Computed values

At the r2SCAN+U level, V$_3$CrO$_6$ in P1 shows a modulus of rigidity (G) of 99 GPa and an elastic modulus of 260 GPa.
In experiments on FeGe (hexagonal kagome (CoSn type), P6/mmm), the band gap is 0 eV (metallic, no gap). According to r2SCAN+DMFT at 600 K with a fixed double counting, paramagnetic, FeGe in C2/m (double counting: fixed, kelvin: 600) has a paramagnetic DMFT band gap of 0.0 eV, a largest long-time local moment (z component, paramagnetic DMFT) of 1.27 μB and a maximum root-mean-square z component of the instantaneous local moment in DMFT of 2.09 μB.
At the r2SCAN level, the (3 1 0) In$_4$Mn surface in Im$\bar{3}$m shows a surface formation energy of 0.78 J/m2.
At the r2SCAN level, ZnCd$_2$ in Fm$\bar{3}$m shows a ΔE$_f$ of 0.06 eV/atom.
At the r2SCAN level, Ni$_4$NaH$_8$ in I$\bar{4}$m2 (remark: the crystal is unstable) shows an energy required to liberate one H$_2$ molecule of -3.12 eV per molecule.
At the r2SCAN level, Tc$_2$WZr in Fm$\bar{3}$m shows a ΔE$_f$ of -0.31 eV/atom.
According to r2SCAN, Hf4Co2In4Sn in P2/m has a crystal density of 10.71 g/cm³, an E$_{hull}$ (compound itself excluded from the hull) of 15 meV/atom, an E$_{coh}$ of 4.68 eV/atom and a DOS(E$_F$) of 0.37 per eV per atom.
According to diffusion Monte Carlo on cohesion (with LDA's fixed nodes, against r2SCAN), Li$_2$Rb$_2$SiO$_4$ in P$\bar{1}$ has a DMC correction to the cohesive energy of 0.07 eV/atom.